Compound	Space group	Method	Remark	Pugh's ratio B/G	vl [km/s]	Shear sound velocity [km/s]	Average speed of sound [km/s]	Debye temperature [K]	κ_min [W/(m·K)]	measured
Ca10(AsO4)6S	P-3	DFT-r2SCAN	-	2.11	6.07	3.27	3.65	452	1.2	-
CaReO4Cl·2H2O	Cmcm	DFT-r2SCAN	-	2.05	4.19	2.28	2.54	323	0.89	-
YZnIn2	P4/mmm	DFT-r2SCAN	metallic, and in good metals electrons carry most of the heat	1.46	4.24	2.54	2.81	297	0.65	-
VAgAl2	P4/mmm	DFT-r2SCAN	metallic, and in good metals electrons carry most of the heat	1.86	5.95	3.33	3.70	445	1.1	-
La4SbP2Se	P2/m	r2SCAN+rVV10	metallic, and in good metals electrons carry most of the heat	1.71	4.71	2.70	3.00	289	0.59	-
YIrCuGe2	I-4m2	DFT-r2SCAN	metallic, and in good metals electrons carry most of the heat	3.36	4.43	2.04	2.30	265	0.71	-
Y3IrIn3Ge2	P-62m	DFT-r2SCAN	metallic, and in good metals electrons carry most of the heat	1.54	4.65	2.74	3.04	323	0.72	-
TaNb6Mo5	Cmmm	DFT-r2SCAN	metallic, and in good metals electrons carry most of the heat	3.31	5.53	2.57	2.89	335	0.90	-
Ca2LaNiPt8	R-3m	DFT-r2SCAN	metallic, and in good metals electrons carry most of the heat	2.36	4.19	2.18	2.44	277	0.69	-
Pr3WO6(BO3)	P6_3	DFT-r2SCAN	-	2.23	5.52	2.93	3.27	411	1.1	-
V2Co9Al	P4/mmm	DFT-r2SCAN	metallic, and in good metals electrons carry most of the heat	2.42	6.08	3.14	3.51	470	1.4	-
MgFeGe2O6	C2/c	r2SCAN+U	-	2.07	6.73	3.65	4.07	542	1.6	-
Ti5MoIn2	I4/mmm	DFT-r2SCAN	metallic, and in good metals electrons carry most of the heat	2.26	5.45	2.87	3.21	367	0.92	-
Gd	R-3m	DFT-r2SCAN	metallic, and in good metals electrons carry most of the heat	1.54	3.06	1.80	2.00	183	0.35	Gd (P63/mmc): longitudinal speed of sound = 2950 m/s, transverse speed of sound = 1.69 km/s, Debye temperature = 160 K (calorimetric)
Y6Si2SbSe3	C2/m	r2SCAN+rVV10	metallic, and in good metals electrons carry most of the heat	1.51	5.15	3.06	3.39	343	0.73	-
MgAgGa	P-62m	DFT-r2SCAN	metallic, and in good metals electrons carry most of the heat	2.19	4.32	2.30	2.57	294	0.73	-
AgMg2SnSe4	I-42m	r2SCAN+rVV10	metallic, and in good metals electrons carry most of the heat	8.69	3.52	1.11	1.27	124	0.35	-
KYP4O12	P2_1	DFT-r2SCAN	-	1.40	5.91	3.58	3.95	499	1.3	-
LaMn2B6	Immm	DFT-r2SCAN	metallic, and in good metals electrons carry most of the heat	1.08	8.46	5.44	5.98	835	2.4	-
CaLaPt2Zn4	Amm2	DFT-r2SCAN	metallic, and in good metals electrons carry most of the heat	2.97	3.28	1.58	1.78	197	0.49	-
Mg2PtAu6	C2/m	DFT-r2SCAN	metallic, and in good metals electrons carry most of the heat	3.89	3.45	1.51	1.70	197	0.54	-
Nb4WMo	Cmmm	DFT-r2SCAN	metallic, and in good metals electrons carry most of the heat	4.26	5.09	2.15	2.43	281	0.79	-
Mg4Pd3Ga	P4/mmm	DFT-r2SCAN	metallic, and in good metals electrons carry most of the heat	2.88	4.54	2.21	2.48	292	0.78	-
CaMg6Zr	P4/mmm	DFT-r2SCAN	metallic, and in good metals electrons carry most of the heat	1.66	5.61	3.24	3.60	370	0.80	-